First-principles data

1. (11-20) CuPt-ordered AlGaAs2 surface, film 10.0 angstroms in thickness: HSE06@PBE calculated E_gap 1.35 eV
2. Ti2GeSi3 [C2], Hf_Ti (next to 3 Ge and 7 Si), 1 out of 12: r²SCAN (remark: doubtful: it includes the strain energy of another functional's geometry) energy of substitution 0.26 eV
3. (0001) InCu3O2 surface [R-3m], film 13.1 angstroms in thickness: GGA-PBE calculated minimum direct band gap 0.460 eV
4. Ga3Al3As5P [Cm]: AM05 effective mass of electrons 0.13 m_e
5. Zn2STe [P-4m2]: HSE06@PBE calculated largest energy gap near the Fermi level 1.736 eV, calculated energy gap between occupied and unoccupied states 1.736 eV; vs observed: ZnS0.5Te0.5 (alloy): band gap = 2.36 eV
6. ThCr2Si2-type BaCu2S2: GGA-PBEsol lattice parameter a 3.858 Å, c-axis lattice parameter 12.44 Å, calculated density 5.890 g/cm3, average nearest-neighbor distance 2.545 Å, shortest interatomic distance d_min 2.373 Å; vs observed: a = 3.91 Å
7. LiCd [P4/mmm]: MACE-MPA-0 (machine-learned potential) (remark: doubtful) modulus of rigidity (Hill average) 16.44 GPa, VRH-averaged elastic modulus E 40.64 GPa, νH 0.236
8. (010) AlBN2 surface [Pmc21], film 10.1 angstroms in thickness: HSE06 calculated minimum direct band gap 3.379 eV
9. (100) CaCo2As2 surface [I4/mmm], film 4.0 angstroms in thickness: PET-OMat-S (machine-learned potential) surface formation energy 0.86 J m⁻²
10. NaMnSb [P4/nmm], neutral Sb_Na, 24-atom simulation cell: PW91 total spin moment ms of the cell 0.000 Bohr magnetons, largest local magnetic moment (spin contribution) 3.907 Bohr magnetons
11. CoNiCu [I4mm]: GGA-PBE V/N 11.3 Å^3/atom
12. Tl2Ga2SeTeS2 [Pma2]: r²SCAN directionally averaged hole effective mass (harmonic mean) 0.494 m_e
13. (001) rock-salt ScN surface [Fm-3m], film 8.9 angstroms in thickness: LDA (remark: doubtful) E_vac − EF 3.55 eV
14. YScIn2N4 [R-3m], Hf_Sc, 1 out of 4: optB88-vdW (remark: doubtful: it includes the strain energy of another functional's geometry) energy of substitution 1.10 eV
15. PdNiGeSi [Pmc21]: GGA-PBE V/N 14.4 Å^3/atom
16. (311) antifluorite Mg2Ge surface, film 9.6 angstroms in thickness: PET-OMat-S (machine-learned potential) surface formation energy 1.05 J m⁻²
17. Na7Al3O8 [P-1], neutral V_Al (site 3 of 3), 36-atom simulation cell: LDA total spin moment ms of the cell 3 Bohr magnetons, largest local magnetic moment (spin contribution) 0.679 Bohr magnetons
18. Co3NiFe8 [Pm-3m], As substituting for Fe, 1 in 16: GGA-PBEsol DOS within ~0.4 eV of EF 0.889 states/eV per atom, spin polarisation of the electronic states near the Fermi level -45.09 %, total spin moment ms of the cell 50.31 Bohr magnetons, largest local magnetic moment (spin contribution) 2.704 Bohr magnetons
19. InAlO3 [R3c]: MACE-MPA-0 (machine-learned potential) (remark: without LO-TO splitting) highest Γ-point phonon frequency 650 1/cm
20. (001) In6Al surface [C2/m], film 9.4 angstroms in thickness: PET-MAD-S 1.6 (machine-learned potential) surface formation energy 0.40 J m⁻²
21. Ge8Te5Se3, isolated sheet: LDA ionisation energy 4.27 eV
22. (010) ScGe surface [Cmcm], film 10.0 angstroms in thickness: GGA-PBEsol E_vac − EF 2.85 eV
23. Al4P3As [Amm2], neutral V_P (site 1 of 2), 32-atom cell, chemical potentials of the pure elements: LDA (remark: doubtful: it includes the strain energy of another functional's geometry) formation energy E_f 4.30 eV
24. (100) CaLaAlO4 surface [I4mm], film 3.7 angstroms in thickness: HSE06@PBE CBM depth below vacuum 1.29 eV
25. (001) rock-salt ScSb surface [Fm-3m], film 8.8 angstroms in thickness: RPBE DOS within ~0.2 eV of EF 0.173 states/eV per atom
26. (100) YTeF surface [P4/nmm], film 10.1 angstroms in thickness: GGA-PBE average nearest-neighbor distance 2.599 Å, slab thickness d between the centres of the outermost atoms 9.603 Å, shortest interatomic distance d_min 2.234 Å
27. MoSTe [Cm], sheet, 1 layer: PBE+D3(BJ) formation energy from the elements -0.51 eV per atom
28. LiBiCl4 [C2/m], isolated sheet, 2L: PBE+D3(BJ) CBM depth below vacuum 4.56 eV
29. (010) PtZnGa2Al2 surface [R3m], film 8.4 angstroms in thickness: GGA-PBEsol E_vac − EF 4.47 eV
30. Si3GeSn2 [Imm2], (100) surface, 4.2 Å film, hydrogen-capped: RPBE calculated E_gap 1.36 eV
31. MgZnO2 [P3m1]: GGA-PBEsol V/N 11.8 Å^3/atom
32. hexagonal GaS, isolated sheet, 2L: PBE+D3(BJ) CBM depth below vacuum 3.87 eV